First-principles data

TM gives Ag₂CuAlSe₄ (space group I-4) a density of states within about 0.2 eV of the Fermi level of 0.780 states/eV per atom.
DFT (PBEsol) predicts that Ta₄SnC₂As (space group P-6m2) has a volume of 15 Å³/atom.
MACE-MPA-0 (machine-learned potential) gives HfCr₂TiN₂ (space group Pm) a volume of 12 Å³/atom.
r2SCAN meta-GGA predicts that Cd₂V₃O₈ (space group C2/m) has a largest spin moment on one atom of 1.019 μB.
rev-vdW-DF2 predicts that Ta₄Te₇S (space group Pm) (+3% (001) biaxial strain) has a density of states within about 0.4 eV of the Fermi level of 0.564 states/eV per atom, an energy relative to the unstrained cell of 18.81 meV/atom and a mean in-plane stress, positive in tension of 3.790 GPa.
r2SCAN meta-GGA gives FeAl₂B₂ (space group P4/mbm) an elastic constant C13 of 87.27 GPa, an elastic constant C33 of 365.1 GPa, an elastic constant C44 of 95.77 GPa, a largest spin moment on one atom of 0.468 μB, a Poisson's ratio (Hill average) of 0.224 and a longitudinal speed of sound in a polycrystal of 9.188 km/s.
r2SCAN+D3(BJ) gives Zn₂GeSn₃O₆ (space group Cm) (remark: doubtful: it includes the strain energy of another functional's geometry) a formation energy of -1.4 eV/atom.
r2SCAN+rVV10 gives InN (space group P4₂/mnm) a volume of 16 Å³/atom. Experiment gives InN (P63mc) a volume of 15.39 Å³/atom (diffraction).
DFT (PBEsol) gives Sn4HgSe5 (space group I4/m) a volume of 26 Å³/atom.
GLLB-SC predicts that CaGe₂Te₃ (space group Immm) (remark: doubtful) has a mean electron effective mass of 0.13 m_e.
DFT (PBEsol) predicts that Rh (space group Fm-3m) (+2% (110) biaxial strain) has a volume of 14 Å³/atom. Measurements on unstrained Rh (Fm-3m) find a volume of 13.75 Å³/atom (diffraction).
DFT (PBEsol) predicts that ScSH (space group P-6m2) has a shear modulus (Hill average) of 93.67 GPa, a Young's modulus (Hill average) of 221.4 GPa, an elastic constant C11 of 243.0 GPa, an elastic constant C12 of 65.57 GPa and an elastic constant C13 of 42.77 GPa.